phenanthrene (C14H10) by PET-OMat-S+D3(BJ) (machine-learned potential) → V/N 9.5 Å3/atom; vs experimental value: volume 10.09 Å³/atom (diffraction)
SrAg2SnS3Se (P1) by GGA-PBEsol → V/N 23.8 Å3/atom
Cu2Fe5Pd (Imm2) by r²SCAN → density of states within about 0.2 eV of the Fermi energy 0.691 states/eV per atom, spin polarisation near the Fermi level -60.75 %, maximum spin magnetic moment on a single atom 2.930 μB
CsCuZnSe2 (Cmme) by evGW0@r²SCAN → calculated minimum vertical band gap 3.135 eV